Computed values

formula & space group & system & functional & remark & result & lab value \\
\hline
Y6NbSe12 & R-3 & - & DFT (r2SCAN) & - & mass density 5.131 g/cm^3; mean distance to the closest neighbouring atom 2.715 Å; a 12.27 Å; c lattice constant 11.71 Å; mean first-shell distance ⟨R⟩ for the Se site 2.823 Å & - \\
Au2TlBiCl6 & No. 148 & - & DFT (r2SCAN) & doubtful: it relaxed to a cell whose proportions differ from the given one's by over 8% & effective mass of electrons 0.53 m_e & - \\
ordered MgS0.5Se0.5 & No. 166 & under biaxial strain of -1% in the (0001) plane & PET-OMAD-S+D3(BJ) (machine-learned potential) & - & elastic strain energy 1.692 meV per atom; ⟨σ_∥⟩ (tension positive) -1.525 GPa & - \\
ordered Sr0.5Ca0.5Si2 & No. 164 & - & hybrid DFT (HSE06) & doubtful: it includes the strain energy of another functional's geometry & formation energy -0.36 eV/atom & - \\
Ti8Mo2NiPt & No. 139 & - & PBEsol+DMFT & - & largest screened d-shell local moment in the paramagnetic phase 0.194 μB; largest instantaneous d-shell magnetic moment 1.761 μB; mass enhancement m*/m 1.194 & - \\
PbMgSeTe & No. 160 & - & r²SCAN0 & - & computed minimum direct band gap 2.304 eV & - \\
Ba2Ni2In & No. 166 & under 1 GPa & DFT (PBEsol) & - & average volume per atom 30.5 Å³/atom & - \\
FePt2Ni & No. 123 & - & DFT (PBEsol) & without LO-TO splitting & highest optical phonon frequency at Γ 235 cm⁻¹ & - \\
Ba4SSe3 & P4/mmm & - & DFT (PBEsol) & - & lowest zone-center optical phonon frequency (negative if imaginary) 38.65 cm⁻¹; one-third of the trace of the high-frequency dielectric tensor 5.371; mean κ_lat (T = 300 K) 4.796 W/(m·K); lattice thermal conductivity perpendicular to the c axis at room temperature 5.156 W/(m·K); κ_L along the c axis at room temperature 4.077 W/(m·K); average κ_L at room temperature (isotopically pure) 4.849 W/(m·K) & - \\
LiZrRhSn & No. 216 & under biaxial strain of -0.75% in the (001) plane & DFT (PBEsol) & - & average volume per atom 16.2 Å³/atom & - \\
BaZnO2 & No. 63 & - & vdW-DF3-opt1 & - & average volume per atom 15.4 Å³/atom & BaZnO2 (P3121): volume = 16.84 Å³/atom (diffraction) \\
FeCo2AlC & No. 123 & (100) plane strained biaxially by +2%, remaining dimensions unchanged & hybrid DFT (HSE06) & doubtful: the reference from which the result counts may be unsound; without LO-TO splitting & highest optical phonon frequency at Γ 723 cm⁻¹ & - \\
In4P3Sb & Amm2 & - & DFT-LDA & - & average volume per atom 27.0 Å³/atom & - \\
ZrVGa & No. 139 & - & PET-OMat-S (machine-learned potential) & - & lowest zone-center optical phonon frequency (negative if imaginary) 108.4 cm⁻¹ & - \\
MgSc2ZrO & P4/mmm & - & MACE-MPA-0 (machine-learned potential) & - & formation energy -1.22 eV/atom & - \\
Pb2TiNbO6 & No. 123 & under biaxial strain of +1% in the (001) plane & HISS & without LO-TO splitting & highest optical phonon frequency at Γ 633 cm⁻¹ & - \\
PdSb2 & No. 58 & - & PET-MAD-S 1.6 (machine-learned potential) & - & lowest zone-center optical phonon frequency (negative if imaginary) 65.68 cm⁻¹ & - \\
CsKLi2ZrSe4 & P2 & -3% uniaxial strain along [100] & DFT (r2SCAN) & - & elastic strain energy 2.729 meV per atom; longitudinal stress in uniaxial tension (+) or compression (−) -0.951 GPa & - \\
MgYAlPb2 & P3m1 & - & HSE03 & - & average volume per atom 27.3 Å³/atom & - \\
β-WB & Cmcm & +2.4% uniaxial strain along [010], other dimensions held & DFT (PBEsol) & without LO-TO splitting & highest optical phonon frequency at Γ 678 cm⁻¹ & - \\
anti-CdI2-type Ti2O & P-3m1 & -2% uniaxial strain along [1-100] & DFT-LDA & - & lowest zone-center optical phonon frequency (negative if imaginary) 161.6 cm⁻¹ & - \\
LaYSc2Ge2O10 & No. 5 & - & DFT (r2SCAN) & - & one-third of the trace of the high-frequency dielectric tensor 3.825; directionally averaged long-wavelength refractive index 1.956 & - \\
CsAgI2 & P4/nmm & - & TASK & - & hole conductivity effective mass (directional harmonic mean) 0.708 m_e & - \\
TaW2Ru & No. 216 & - & DFT-LDA & - & compression modulus 308 GPa & - \\
Cs2NaGaI4 & No. 10 & - & r²SCAN+SOC & - & computed E_g 3.22 eV & - \\
Sr2Mg3O5 & Immm & -0.8% uniaxial strain along [001] & DFT (r2SCAN) & - & longest Sr–X distance (X = first-shell neighbor) 2.720 Å; mean transverse strain ε_trans 0.212 % & - \\
BeMg3S2Se2 & No. 160 & - & SG4 & doubtful: it includes the strain energy of another functional's geometry & formation energy -1.08 eV/atom & - \\
Cu2CdSnSSe3 & No. 8 & uniaxial strain ε = +3% along [010] & MACE-MPA-0 (machine-learned potential) & - & average volume per atom 24.7 Å³/atom & - \\
Pt8NiPd & No. 83 & under biaxial strain of -0.8% in the (001) plane & CHGNet 0.3.0 (machine-learned potential) & - & average volume per atom 15.2 Å³/atom & - \\
ZrSe5 & No. 63 & uniaxial strain ε = -2.4% along [001] & r²SCAN+D3(BJ) & - & longest Zr–X distance (X = first-shell neighbor) 2.750 Å; mean transverse strain ε_trans 0.435 % & - \\
SrCr2C2 & No. 139 & - & DFT (r2SCAN) & - & total magnetic moment per atom 0.80 Bohr magnetons per atom & - \\
InGaSe3 & No. 11 & - & rVV10 & - & compression modulus 27 GPa & - \\